- GaZnF5 [Immm], -1.5% strain applied along the [100] axis: hybrid DFT (HSE06) maximum distance from F to its first-shell neighbors 1.907 Å, avg. transverse strain ε_T 0.348 %
- Ca2LaNbO6 [P21/c], +0.5% uniaxial strain along [001]: DFT (r2SCAN) maximum distance from Nb to its first-shell neighbors 2.024 Å, avg. transverse strain ε_T -0.163 %
- Sr2Ca2SiGe [P-4m2]: hybrid DFT (HSE06) length of lattice vector a 5.252 Å, lattice parameter c 7.421 Å, calculated density 2.888 g/cm3, average distance from each atom to its closest neighbor 3.212 Å, minimum first-shell distance around Ca 3.210 Å, maximum distance from Ca to its first-shell neighbors 3.221 Å
- CrCuO2 [P63/mmc], ε_biax = +0.75% in the (0001) plane: DFT (PBEsol) max. atomic spin moment m_s 2.825 Bohr magnetons, magnetocrystalline anisotropy energy (positive for an easy axis) 0.012 meV/atom, magnetocrystalline anisotropy energy density (positive for an easy axis) 0.177 MJ/m³, orbital magnetic moment μ_L of the most magnetic species -0.030 Bohr magnetons, strain energy per atom 0.778 meV/atom, mean in-plane stress σ_∥ (positive = tensile) 1.862 GPa; vs measured: unstrained CrCuO2 (R-3m): ordered moment 2.8 μB (single crystal, for Cr, 5 K, neutron diffraction)
- Al2GaPAs2 [Imm2], (100) biaxial strain, ε_∥ = -3%, ε_⊥ = 0: DFT (PBEsol) (remark: without LO-TO splitting) maximum zone-center phonon frequency (no LO-TO splitting) 464 cm^-1
- MoSc6O12 [R-3]: PBEsol0 lowest Γ-point phonon frequency excluding acoustic modes (imaginary reported as negative) 123.1 cm^-1
- VTaN [P4/nmm]: OFR2 formation energy per atom -1.02 eV per atom
- CsNaMgPb [Ama2], -1.5% uniaxial strain along [001]: PET-OMat-S (machine-learned potential) average volume per atom 41.8 A^3/atom